First-principles data

rhombohedral HfO2 (hafnia) (space group R-3) / HSE06 / calculated smallest direct gap: 6.22 eV [experimental value: HfO2 (monoclinic, P21/c): smallest direct gap = 5.61 eV (powder, 300 K, diffuse reflectance)]